Calculated properties

Crystal & Symmetry & Case & Theory & Remark & Result & lab value \\
\hline
alpha-quartz SiO2 & P3221 & -2% biaxial strain in the (0001) plane & DFT-PBE & without LO-TO splitting & highest Γ-point phonon frequency 1133 1/cm & unstrained SiO2 (P3221): highest zone-centre phonon = 1157 cm⁻¹ (1.5 K, infrared reflectivity fit) \\
Ge3Si2 & R-3m & -2.4% biaxial strain in the (0001) plane & DFT-r2SCAN & - & total energy per atom referenced to zero strain 16.88 meV per atom; mean in-plane normal stress in the tension-positive convention -5.386 GPa & - \\
alpha-MnTe & P63/mmc & - & DFT (LDA) & - & mean Fermi velocity ⟨v$_{F}$⟩ 2.858 10⁵ m/s; maximum spin magnetic moment on a single atom 4.067 Bohr magnetons & ordered moment = 5 μB (NiAs type, for Mn) \\
MoHfCN & #160 & - & SevenNet-l3i5 (machine-learned potential) & - & formation energy -0.76 eV atom⁻¹ & - \\
Cd2BiAsS6 & P-31m & - & DFT (LDA) & doubtful: it includes the strain energy of another functional's geometry & formation energy -0.27 eV atom⁻¹ & - \\
MnP-type FeAs & - & - & DFT (LDA) & - & maximum spin magnetic moment on a single atom 0.914 Bohr magnetons & ordered moment = 0.51 μB (MnP type, for Fe, double helix) \\
Li3SbS4 & I-43m & - & PET-MAD-S 1.6 (machine-learned potential) & - & formation energy -0.87 eV atom⁻¹ & - \\
LaAuAl$_{3}$ & #107 & in the unit cell of LaCuAl$_{3}$ & DFT-PBE & - & average DOS within approximately ±0.2 eV of the Fermi level 0.252 states/eV per atom; direction-averaged Drude plasma frequency 4.106 eV; basal-plane Drude plasma energy ħω_p 4.219 eV; ħω_p,c 3.869 eV; orientation-averaged ρλ product 21.80 10⁻¹⁶ Ω m²; product of resistivity and electron mean free path in the ab plane 21.30 10⁻¹⁶ Ω m² & - \\
Ge$_{3}$C & #115 & - & vdW-DF & - & lowest zone-centre optic mode frequency (negative when imaginary) 118.0 1/cm & - \\
Pb$_{5}$S$_{4}$Te & #119 & - & DFT-HSE06 & - & calculated energy band gap 0.92 eV & - \\
InGaAlAs$_{3}$ & #1 & - & PET-OMAD-S (machine-learned potential) & - & volume 24.5 Å³ per atom & - \\
elpasolite Cs$_{2}$NaLaCl$_{6}$ & #225 & - & DFT-PBE & - & ν$_{VRH}$ 0.283; aggregate compressional wave velocity V$_{P}$ 3.018 km s⁻¹; transverse elastic wave velocity in the polycrystal 1.661 km s⁻¹; Θ$_{D}$ (elastic) 168.9 K & - \\